First-principles data

Q: What does r²SCAN give for orthorhombic Al2IrO6 [Pnnm]?
A: The volume is 9.9 Å³ per atom.

Task: estimate the r²SCAN result for tetragonal Th2SnN2 [I4/mmm].
Answer: volume 23.5 Å³ per atom

Task: estimate the GGA-PBEsol result for Ti5Ga4 [P63/mcm].
Answer: volume 15.5 Å³ per atom
When it is measured, the volume is 16.21 Å³/atom (diffraction).

Task: estimate the r²SCAN result for tetragonal Sc4TiNi5 [P4/mmm].
Answer: volume 15.2 Å³ per atom